LDA predicts that 4H-CSi (P63mc) has a mean electronic relative permittivity of 7.141. Experimentally, it has an electronic permittivity of 6.56 (4-layer polytype, in the basal plane, long-wavelength limit of Cauchy fit to measured indices).

WC predicts that hexagonal CoNiRu2 (P-6m2) (lattice parameters set to MoRu2Ni values) has a density of states within about 0.2 eV of the Fermi level of 1.695 states/eV per atom, a mean Fermi velocity of 2.372 10⁵ m/s and a largest spin moment on one atom of 0.000 μB.